- MnB2ZrO6 in R-3, rhombohedral, on the lattice of MgB2ZrO6: GGA-PBE mean distance to the nearest neighbour 1.533 Å, mean distance from the Mn site to its 6 nearest neighbours 2.176 Å
- TaVO4 in Cmmm, orthorhombic, on the lattice of TaWO4: GGA-PBE (remark: without LO-TO splitting) highest zone-center phonon 587 cm-1
- CuCr2Mn2O8 in Cmce, orthorhombic: PBE+U magnetic moment 0.8 μB/atom
- cubic calcium titanate: GGA-PBE (remark: doubtful) hole mass (harmonic mean over directions) 1.160 m_e
- Co2RuSi in Fm-3m, on the lattice of Co2FeSi: LAK magnetic moment 1.3 μB/atom
- Sr3HfTi2O9 in P4/mmm, tetragonal, +6.75% shear strain between [100] and [001]: r²SCAN (remark: doubtful: the cells may differ in a second way, such as a distortion that only some of them made, so their differences needn't come from the stated change) energy relative to the unstrained cell 17.51 meV/atom
- TiPbCSn in Pmm2, orthorhombic: MACE-MPA-0 (machine-learned potential) volume 22 Å³/atom
- ZnO (zinc oxide): GW (G0W0 from PBE) calculated smallest direct gap 1.866 eV [expt.: band gap 3.3 eV (298 K)]
- MgCuP in Pnma: GGA-PBE lattice constant a 6.533 Å, lattice constant b 3.851 Å, lattice constant c 7.146 Å, density 4.390 g/cm³, mean distance to the nearest neighbour 2.471 Å [expt.: a = 6.532, b = 3.835, c = 7.17 Å (X-ray diffraction, on the paper's own axes)]
- CoAuSn8 in C222, orthorhombic: GGA-PBE density of states within about 0.2 eV of the Fermi level 0.427 states/eV per atom
- Cs2AgSbCl6 double perovskite in Fm-3m, +5.4% shear strain between [110] and [001]: GGA-PBEsol mean distance to the nearest neighbour 2.844 Å, shortest distance from Sb to its first shell of neighbours 2.638 Å, longest distance from Sb to its first shell of neighbours 2.639 Å
- Y4Sc3InN8 in P2/m, monoclinic, +2% uniaxial strain along [001]: PET-MAD-S 1.6 (machine-learned potential) volume 13 Å³/atom